DFT results

| Formula | Symmetry | Case | Functional | Remark | Result | experiment |
|---|---|---|---|---|---|---|
| alpha-Al | - | at 10 GPa | r2SCAN | - | cell volume per atom 14.6 Å3/atom | Al (Fm-3m) at ambient pressure: volume = 16.60 Å³/atom (diffraction) |
| Mg3NF3 | Pm-3m, cubic | - | PBEsol | without LO-TO splitting | highest-frequency Γ mode without LO–TO splitting 586 1/cm | - |